Simulation summary

In3PAs2 in Imm2, (100) surface, 6.4 Å film / DFT-HSE06 / calculated smallest direct gap: 1.513 eV; vs measured: bulk In3PAs2 (alloy, F-43m): band gap = 0.7 eV (0 K, transmission edge and photoluminescence)
CsRbSe (100) surface in P4/nmm, 5.7 Å film / PW91 / calculated smallest direct gap: 2.022 eV
1T-HfSe2 in P-3m1, sheet, 2 layers / PBE+D3(BJ) / calculated smallest direct gap: 1.410 eV; vs measured: bulk HfSe2 (1T, P-3m1): smallest direct gap = 2.02 eV (reflectivity)
Ga2AlPAs2 in P3m1, (11-20) surface, 6.0 Å film / DFT-PBEsol / calculated smallest direct gap: 0.513 eV
TlI, (110) film, about 15 Å thick, with In for the outermost Tl / HSE06@PBE / calculated smallest direct gap: 1.846 eV
GeSb2Te4 in R3m / DFT-HSE06 / calculated smallest direct gap: 0.421 eV
AgAlCl4 in C2/m, sheet, 2 layers / DFT (LDA) / calculated smallest direct gap: 2.974 eV
BSbO4 (110) surface in I41/amd, 4.4 Å film / DFT (LDA) / calculated smallest direct gap: 1.510 eV
In2GaAs2Sb (010) surface in Cm, 6.4 Å film / DFT-r2SCAN / calculated smallest direct gap: 0.976 eV
YScInN3 in Imm2 / DFT-PBE / calculated smallest direct gap: 1.537 eV
ordered Hf0.25Zr0.5Ti0.25O2 (010) surface in Cmmm, 6.8 Å film / DFT-r2SCAN / calculated smallest direct gap: 3.974 eV
CsNC (010) surface in Amm2, 17.2 Å film / DFT (LDA) / calculated smallest direct gap: 4.499 eV
ordered Ga0.2Al0.8Sb (100) surface in Imm2, 8.7 Å film / DFT-PBEsol / calculated smallest direct gap: 0.642 eV; vs measured: Ga0.2Al0.8Sb (alloy, F-43m): band gap = 1.49 eV (300 K, cast ingot, p-type 8.6e17 to 2.8e18 cm-3, optical)
AgCuS (100) surface in Cmcm, 7.8 Å film / DFT-HSE06 / calculated smallest direct gap: 2.636 eV; vs measured: bulk AgCuS (room-temperature orthorhombic (beta), Cmc21): band gap = 0.9 eV (optical diffuse reflectance)
In2AlP2As (11-20) surface in P3m1, 6.2 Å film / HSEsol / calculated smallest direct gap: 1.339 eV
TiO2-II (001) surface, 7.3 Å film / DFT (LDA) / calculated smallest direct gap: 2.103 eV; vs measured: bulk TiO2 (anatase, I41/amd): smallest direct gap = 3.5 eV
ordered ZnSe0.5Te0.5 (11-20) surface in P3m1, 6.3 Å film / HSE06@PBE / calculated smallest direct gap: 2.843 eV; vs measured: bulk ZnSe0.5Te0.5 (alloy, F-43m): band gap = 2.12 eV
SnSi2Ge3 in P3m1 / DFT-r2SCAN (remark: doubtful: the gap is so narrow that the bands may be crossed or inverted) / calculated smallest direct gap: 0.167 eV
In2SeS in P63mc, sheet, 3 layers / PBE+D3(BJ) / calculated smallest direct gap: 0.978 eV
ordered Cd0.2Zn0.8S0.8Te0.2 in R3m / DFT-PBEsol / calculated smallest direct gap: 0.169 eV
NaAsF6 in Fm-3m / PBEsol+D3 / calculated smallest direct gap: 4.588 eV
MgBe3O4 in P3m1, (11-20) surface, 7.2 Å film / HSE06@PBE / calculated smallest direct gap: 5.548 eV
β-Si3N4 (0001) surface in P63/m, 5.9 Å film / LAK / calculated smallest direct gap: 2.811 eV; vs measured: bulk Si3N4 (γ, spinel, Fd-3m): band gap = 5.05 eV
zinc-blende ZnS in F-43m, (110) surface, 9.5 Å film / DFT-r2SCAN / calculated smallest direct gap: 2.940 eV; vs measured: bulk ZnS (cubic, F-43m): band gap = 3.68 eV (298 K)